{"formula": "Au₃CuAg₂", "sg": "C2/m", "case": "uniaxially strained by +1.5% along [010]", "xc": "MGGAC", "N(E) within ~0.2 eV of E_F [states/eV per atom]": 0.261}
{"formula": "In₂CuGa₃O₆", "sg": "C2/m", "xc": "MACE-MPA-0 (machine-learned potential)", "G_VRH [GPa]": 56.64, "polycrystalline Young's modulus (Hill) [GPa]": 148.9, "ω_max(Γ) of the simulation cell [cm-1]": 591.6, "mixing energy relative to CuGaO₂ and InGaO₂ in the R3̄m structure [meV per atom]": 36.20, "polycrystalline Poisson's ratio ν (Hill average)": 0.315, "longitudinal acoustic velocity (polycrystalline average) [km/s]": 5.667}
{"formula": "Mg2CdTi3Ru3Ir3", "sg": "Imm2", "xc": "AM05", "N(E) within ~0.4 eV of E_F [states/eV per atom]": 0.745}
{"formula": "Cs2InBiIBr5", "sg": "P1", "xc": "PET-OMat-S (machine-learned potential)", "heat of formation [eV atom⁻¹]": -1.30}
{"formula": "LuGaNb2O8", "sg": "Cm", "xc": "DFT (PBEsol)", "heat of formation [eV atom⁻¹]": -2.73}
{"formula": "CrNi₅", "sg": "Cmmm", "xc": "N12", "mean atomic volume [Å3/atom]": 10.5}
{"formula": "CaScZn4", "sg": "Pmmm", "xc": "PET-MAD-S 1.6 (machine-learned potential)", "G_VRH [GPa]": 35.22, "polycrystalline Young's modulus (Hill) [GPa]": 88.37, "polycrystalline Poisson's ratio ν (Hill average)": 0.255, "longitudinal acoustic velocity (polycrystalline average) [km/s]": 4.569, "S-wave velocity of the polycrystalline material [km/s]": 2.622, "θ_D from the mean sound velocity [K]": 326.5}
{"formula": "Mn₃Ge", "sg": "Fm3̄m", "xc": "HISS", "mean atomic volume [Å3/atom]": 16.7}
{"formula": "trigonal barium disilicide", "case": "pressurized to 4 GPa", "xc": "DFT-LDA", "remark": "doubtful", "N(E) within ~0.2 eV of E_F [states/eV per atom]": 0.380}
{"formula": "Zr₃N₂", "sg": "R3̄c", "xc": "r2SCAN meta-GGA", "heat of formation [eV atom⁻¹]": -1.59}
{"formula": "MoCo₃", "sg": "Pmmn", "xc": "EAM (force field)", "remark": "doubtful: it relaxed to a cell whose proportions differ from the given one's by over 8%", "mean atomic volume [Å3/atom]": 12.1, "experimental value": "MoCo3 (P63/mmc): volume = 11.69 Å³/atom (diffraction)"}
{"formula": "CsLi2Sb", "sg": "Fm-3m", "xc": "HSE06 hybrid DFT", "effective mass of electrons [m₀]": 0.37}
{"formula": "SiGe4C", "sg": "P3m1", "case": "at 4.5 GPa", "xc": "r2SCAN meta-GGA", "lattice parameter a [angstrom]": 3.689, "length of lattice vector c [angstrom]": 9.117, "calculated density [g/cm3]": 5.110, "average distance from each atom to its closest neighbor [angstrom]": 2.179, "minimum distance from Si to its nearest neighbors [angstrom]": 2.298, "longest Si–X distance (X = first-shell neighbor) [angstrom]": 2.370}
{"formula": "Sr₃NF₃", "sg": "P2₁/m", "xc": "HISS+SOC", "computed E_g (direct) [eV]": 3.267}
{"formula": "Ba₂Ag₃Ga", "sg": "Pmm2", "xc": "HSE12", "incompressibility [GPa]": 31}
{"formula": "ZrO2", "sg": "P42/nmc", "xc": "r2SCAN meta-GGA", "minimum optical phonon frequency ω_min at the Γ point (imaginary modes negative) [cm-1]": 102.2, "mean phonon thermal conductivity κ_ph at a temperature of 300 K [W/mK]": 5.652, "300 K lattice thermal conductivity (LTC) transverse to the c axis [W/mK]": 6.291, "phonon thermal conductivity along the c-axis at room temperature [W/mK]": 4.372, "direction-averaged lattice contribution to the thermal conductivity at room temperature with every element isotopically pure [W/mK]": 5.672, "experimental value": "thermal conductivity = 2.3 W/(m K) (TZP ceramic), thermal conductivity = 2.5 W/(m K) (tetragonal, ceramic, 293 K, Y2O3-stabilised (Y-TZP))"}
{"formula": "ZrNbPd₂Ga₂", "sg": "Pm", "xc": "PET-OMat-S (machine-learned potential)", "ω_max(Γ) of the simulation cell [cm-1]": 235.8, "mixing energy relative to NbPdGa and ZrPdGa in the I4mm structure [meV per atom]": 0.233}
{"formula": "CuAgAl₂Se₂Te₂", "sg": "P1", "xc": "DFT-LDA", "computed band-gap energy [eV]": 0.86}
{"formula": "HfMoS₃Te", "sg": "P3m1", "case": "pressurized to 3 GPa", "xc": "mBEEF", "computed band-gap energy [eV]": 0.00}
{"formula": "AlNbO4", "sg": "Pnc2", "xc": "TPSS", "remark": "doubtful: it includes the strain energy of another functional's geometry", "heat of formation [eV atom⁻¹]": -2.85}
{"formula": "MoGeO₂", "sg": "R3̄m", "case": "uniaxially strained by -1% along [112̄0]", "xc": "HSE06 hybrid DFT", "remark": "without LO-TO splitting", "highest-frequency Γ mode without LO–TO splitting [cm-1]": 600}
{"formula": "CaCo₃B", "sg": "Pm3̄m", "xc": "HSE06 hybrid DFT", "N(E) within ~0.2 eV of E_F [states/eV per atom]": 0.291, "degree of spin polarisation around E_F [%]": -20.85, "maximum spin magnetic moment on a single atom [μB]": 2.163}
{"formula": "Eu2O2Se", "sg": "P-3m1", "case": "-3% uniaxial strain along [11-20]", "xc": "DFT (PBEsol)", "magnetization M [μB per atom]": 2.40}
{"formula": "ordered SrS₀.₂₅Se₀.₇₅", "sg": "Pmmm", "xc": "PET-MAD-S 1.6 (machine-learned potential)", "heat of formation [eV atom⁻¹]": -2.42}
{"formula": "MgNbN2", "sg": "R-3m", "xc": "TM", "N(E) within ~0.4 eV of E_F [states/eV per atom]": 0.343}
{"formula": "SrRh₂B₂N", "sg": "I4/mmm", "xc": "r2SCAN meta-GGA", "minimum optical phonon frequency ω_min at the Γ point (imaginary modes negative) [cm-1]": 126.7}
{"formula": "ordered Mg₀.₂₅Cd₀.₅Zn₀.₂₅O", "sg": "R3m", "xc": "r2SCAN meta-GGA", "minimum optical phonon frequency ω_min at the Γ point (imaginary modes negative) [cm-1]": 28.58}
{"formula": "RbLiMgTe₂", "sg": "I4̄m2", "xc": "DFT (PBEsol)", "elastic modulus C13 [GPa]": 10.26, "elastic modulus C33 [GPa]": 31.48, "elastic modulus C44 [GPa]": 6.76, "polycrystalline Poisson's ratio ν (Hill average)": 0.273, "longitudinal acoustic velocity (polycrystalline average) [km/s]": 2.899, "S-wave velocity of the polycrystalline material [km/s]": 1.621}
{"formula": "RuNi₇", "sg": "Fm3̄m", "xc": "r2SCAN meta-GGA", "minimum optical phonon frequency ω_min at the Γ point (imaginary modes negative) [cm-1]": 121.8}
{"formula": "ordered AgAlSTe₀.₅Se₀.₅", "sg": "P1", "xc": "PET-OMAD-S (machine-learned potential)", "G_VRH [GPa]": 18.10, "polycrystalline Young's modulus (Hill) [GPa]": 49.17, "polycrystalline Poisson's ratio ν (Hill average)": 0.358, "longitudinal acoustic velocity (polycrystalline average) [km/s]": 4.148, "S-wave velocity of the polycrystalline material [km/s]": 1.950, "θ_D from the mean sound velocity [K]": 227.9}
{"formula": "V7Cr", "sg": "I4/mmm", "case": "+1.5% biaxial strain in the (001) plane", "xc": "r²SCAN-L", "N(E) within ~0.2 eV of E_F [states/eV per atom]": 1.667, "strain energy E_s [meV per atom]": 4.948, "mean in-plane normal stress in the tension-positive convention [GPa]": 3.932}
{"formula": "HfTe", "sg": "P6̄m2", "xc": "r2SCAN meta-GGA", "elastic modulus C33 [GPa]": 207.2, "elastic modulus C44 [GPa]": 108.5, "polycrystalline Poisson's ratio ν (Hill average)": 0.262, "longitudinal acoustic velocity (polycrystalline average) [km/s]": 4.195, "S-wave velocity of the polycrystalline material [km/s]": 2.382, "θ_D from the mean sound velocity [K]": 275.8}